| Crystal | Symmetry | System | Functional | Result | measured |
|---|---|---|---|---|---|
| LiFe$_6$Ge$_4$ | R$\bar{3}$m | +0.75% biaxial strain in the (0001) plane | DFT (PBEsol) | volume 12.5 Å³/atom | unstrained LiFe6Ge4 (R-3m): volume = 13.13 Å³/atom (diffraction) |
| Sr3CdIrO6 | R-3c | -0.8% biaxial strain in the (0001) plane | DFT (LDA) | strain normal to the (0001) plane 0.541 % | - |